Computed values

According to HSE06+D3, Ti<sub>3</sub>Sb<sub>2</sub>S<sub>8</sub> (R-3m) has a volume per atom of 22 A^3/atom.

At the r²SCAN level, SrGePN<sub>3</sub> (P3<sub>1</sub>21) shows a volume per atom of 17 A^3/atom.

According to r²SCAN, A15 molybdenum (ISPIN = 1) has a volume per atom of 16 A^3/atom. In the lab, Mo (Im-3m) shows a volume of 15.57 Å³/atom (diffraction).

According to r2SCAN+rVV10, LaBiRuO<sub>5</sub> (Pnma) has a volume per atom of 15 A^3/atom.

At the r²SCAN level, Au<sub>2</sub>GeMoO<sub>6</sub> (P2<sub>1</sub>/m) shows a volume per atom of 14 A^3/atom.

According to r2SCAN+rVV10, VSbF8 (P-1) has a volume per atom of 14 A^3/atom.

At the r²SCAN level, LiAgSn2F10·2H2O (P1) shows a volume per atom of 12 A^3/atom.

At the r²SCAN level, Y7B (C2/m) shows a volume per atom of 30 A^3/atom.

At the r²SCAN level, ThMnAl (Imma) shows a volume per atom of 21 A^3/atom.

At the r2SCAN+rVV10 level, Li2TlBi (Fm-3m) shows a volume per atom of 22 A^3/atom.

According to r²SCAN, CaMo4Au2 (R-3m) has a volume per atom of 19 A^3/atom.

According to r2SCAN+U, Mn2F5 (C2/m) has a volume per atom of 15 A^3/atom.

At the r²SCAN level, GaSi<sub>5</sub> (Imm2) shows a volume per atom of 21 A^3/atom.

According to GGA-PBEsol, Ba<sub>4</sub>TiTa<sub>3</sub>O<sub>12</sub> (P4/mmm) has a volume per atom of 13 A^3/atom.

At the r2SCAN+rVV10 level, Sn<sub>2</sub>OS<sub>3</sub> (C2/m) shows a volume per atom of 20 A^3/atom.

According to r²SCAN, CoPd8Se8 (P-4) has a volume per atom of 20 A^3/atom.